Computed values

| Compound | Space group | System | Method | Remark | Result | experiment |
|---|---|---|---|---|---|---|
| LaCa3Ge8 | P-4m2 | - | PET-OMAD-S (machine-learned potential) | without LO-TO splitting | top optical phonon 264 cm⁻¹ | - |
| Zr3Si3N8 | R3 | - | HSE06@PBE | - | calculated band gap 3.87 eV | - |
| ordered GaSe0.5S0.5 | - | 2D slab | hybrid DFT (HSE06) | doubtful | ionization potential 6.51 eV | - |
| SnBaF4 | P4/nmm | -2.4% equibiaxial strain in (001) | PET-OMat-S+D3(BJ) (machine-learned potential) | - | volume 17.2 Å³ per atom | - |
| GeZrO3 | Pm-3m | - | MACE-MPA-0 (machine-learned potential) | - | energy of formation -2.09 eV per atom | - |
| ordered SrZr0.5Ti0.5O3 | I4/m | +1.5% equibiaxial strain in (110) | PET-OMat-S (machine-learned potential) | - | energy relative to the unstrained cell 6.057 meV/atom; mean in-plane stress, positive in tension 4.779 GPa | - |
| PtRb2S2 | Immm | - | DFT (PBE) | - | volume 27.2 Å³ per atom | volume = 26.33 Å³/atom (diffraction) |
| InP | P63/mmc | - | revTPSS | - | energy of formation 0.04 eV per atom | InP (F-43m): formation enthalpy = -88.7 kJ/mol (298 K) |
| Hf3Ge2 | P4/mbm | +1.2% uniaxial strain along [110] | DFT (PBEsol) | - | volume 18.4 Å³ per atom | - |
| GeSb2Te4 | - | 2D slab | DFT (PBE) | doubtful | ionization potential 4.56 eV | - |
| VHf2 | P-3m1 | +2% biaxial (0001) strain at constant perpendicular cell length | PW91 | - | density of states within about 0.2 eV of the Fermi level 1.048 states/eV per atom | - |
| MnVRbO6 | Imma | - | vdW-DF-C09 | - | net moment 0.11 μB per atom | - |
| tsumoite (BiTe) | - | - | rev-vdW-DF2 | - | calculated band gap 0.00 eV | - |
| D023 Al3Zr | - | - | PET-MAD-S 1.6 (machine-learned potential) | - | energy of formation -0.51 eV per atom | formation enthalpy = -206.4 kJ/mol (D023 tetragonal (tI16), 298 K, solution calorimetry in liquid Al) |
| TiRu3Al6 | Amm2 | +1% biaxial strain in the (010) plane | DFT (PBE) | - | density of states within about 0.2 eV of the Fermi level 0.420 states/eV per atom | - |
| VMoSe5 | I4mm | - | PET-MAD-S 1.6 (machine-learned potential) | - | lowest optical phonon at the zone centre (negative if imaginary) 24.17 cm⁻¹ | - |
| B2 RuTi | - | - | DFT (PBEsol) | - | density of states within about 0.2 eV of the Fermi level 0.254 states/eV per atom; mean Fermi velocity 7.356 10⁵ m/s | - |
| ordered Mg0.25Zn0.75O | Amm2 | ε_[010] = -1%, uniaxial | DFT (PBE) | - | energy relative to the unstrained cell 0.504 meV/atom; uniaxial stress, positive in tension -1.104 GPa | - |
| ordered Ta0.5Nb0.5N | P-6m2 | - | DFT (r2SCAN) | - | density of states within about 0.2 eV of the Fermi level 0.167 states/eV per atom; mean Fermi velocity 4.315 10⁵ m/s | - |
| HfZr4O10 | R-3m | at 6 GPa | DFT (PBE) | - | lattice constant a 3.584 Å; lattice constant c 43.90 Å; density 7.176 g/cm³; mean distance to the nearest neighbour 2.190 Å; shortest distance from Hf to its first shell of neighbours 2.170 Å; longest distance from Hf to its first shell of neighbours 2.188 Å | - |
| CuAgAs2S2 | Pmn21 | - | DFT (PBEsol) | - | lattice constant a 3.809 Å; lattice constant b 11.69 Å; lattice constant c 5.594 Å; density 5.137 g/cm³; mean distance to the nearest neighbour 2.301 Å; shortest distance from Ag to its first shell of neighbours 2.466 Å | - |
| AlGaYN3 | Cm | ε_[100] = +1.5%, uniaxial | HSE06@PBE | - | calculated band gap 3.75 eV | - |
| Al6P5As | P3m1 | +1% equibiaxial strain in (0001) | DFT (PBEsol) | - | calculated smallest direct gap 2.142 eV | - |
| Cu4Na2S3 | C2/m | -1.2% equibiaxial strain in (010) | DFT (r2SCAN) | - | volume 16.1 Å³ per atom | unstrained Cu4Na2S3 (C2/m): volume = 16.50 Å³/atom (diffraction) |